First-principles data

1. BKO₄Si (P31c): DFT-PBEsol calculated least direct gap 5.42 eV
2. RbBaLaWO6 (F-43m): DFT-HSE06 calculated least direct gap 3.97 eV
3. ordered Mg₀.₅Zn₀.₅Po (I4̄2d): r²SCANh calculated least direct gap 1.38 eV, density 6.18 g/cm³
4. Er₂O₇Si₂ (C2/m): DFT-HSE06 (remark: 4f levels left out) calculated least direct gap 6.70 eV
5. CrLi₃MnP₂ (Pccm): DFT-r2SCAN calculated least direct gap 0.52 eV
6. AuNaTe₄ (P2/c): DFT-HSE06 calculated least direct gap 1.19 eV
7. cubic Cs2NaFeF6 (Fm-3m): DFT-PBE calculated least direct gap 1.73 eV
8. AlLiO₆V₄ (P3̄1m): r²SCAN+U calculated least direct gap 2.86 eV
9. ordered CsIn₀.₅Ga₀.₅F₃ (Fm3̄m): DFT-r2SCAN calculated least direct gap 4.60 eV
10. Ba(IO3)2 (C2/c): DFT-PBE calculated least direct gap 3.57 eV
11. FHI₂Si (P2₁/m): r²SCAN+D4 calculated least direct gap 4.04 eV
12. Ag₂CdS₄Si (Pmn2₁): DFT-HSE06 calculated least direct gap 2.21 eV, density 4.47 g/cm³, energy above competing phases -16 meV/atom; vs experiment: band gap 2.56 eV (powder, diffuse reflectance)
13. O₆RbU₂ (Cmcm): DFT-HSE06 calculated least direct gap 2.93 eV
14. Rb2NbClF6 (Fmm2): HSE06+D3 calculated least direct gap 5.11 eV, density 3.05 g/cm³
15. F₆LiLuTl₂ (Fm3̄m): DFT-HSE06 calculated least direct gap 5.51 eV
16. Cs₂Te (Pbcm): DFT-r2SCAN calculated least direct gap 2.11 eV; vs experiment: Cs2Te (Pnma): band gap 3.2 eV (p-type)